First-principles data

| Compound | Symmetry | System | Theory | Remark | Bulk modulus [GPa] | expt. |
|---|---|---|---|---|---|---|
| TaWCN | P3m1 | - | PET-OMAD-S (machine-learned potential) | - | 259 | - |
| Al₃NPAs | P3m1 | - | PET-OMat-S (machine-learned potential) | - | 88 | - |
| rock-salt MgSe | Fm3̄m | - | PET-OMat-S (machine-learned potential) | - | 63 | bulk modulus = 62.8 GPa (powder, energy-dispersive X-ray diffraction under pressure) |
| PbS | P63/mmc | started as NiAs type | r2SCAN+rVV10 | - | 59 | PbS (cubic, Fm-3m): bulk modulus = 62 GPa (293 K, polycrystal average from single-crystal data) |
| GaSb | - | - | PBE | - | 46 | bulk modulus = 56.35 GPa (298 K, ultrasonic wave velocities) |
| CsRbNaScF₆ | P4₂/mmc | - | PET-MAD-S 1.6 (machine-learned potential) | - | 42 | - |
| PbHgSSe | P4/mmm | - | PBEsol | - | 61 | - |
| In₂Al₅P₂As₅ | R3m | - | PET-MAD-S 1.6 (machine-learned potential) | - | 67 | - |
| ScGaAl₂N₄ | P3m1 | - | PET-OMat-S (machine-learned potential) | - | 167 | - |
| PbZnSe₂ | R3̄m | - | PBEsol | - | 66 | - |
| IrPtSi₂ | Pmn2₁ | - | PET-OMAD-S (machine-learned potential) | - | 207 | - |
| Ga₅NP₂As₂ | R3m | - | MACE-MPA-0 (machine-learned potential) | - | 75 | - |
| Tl₂Te₅ | I4/m | - | PBEsol | - | 19 | - |
| Ag | Fm-3m | - | PBE | - | 91 | bulk modulus = 100.7 GPa (fcc) |
| InGaNSb | Pmm2 | - | PBEsol | - | 76 | - |
| trigonal Se | - | - | PET-MAD-S 1.6+D3(BJ) (machine-learned potential) | doubtful: it relaxed to a cell whose proportions differ from the given one's by over 8% | 12 | bulk modulus = 9.1 GPa (hexagonal, 298 K) |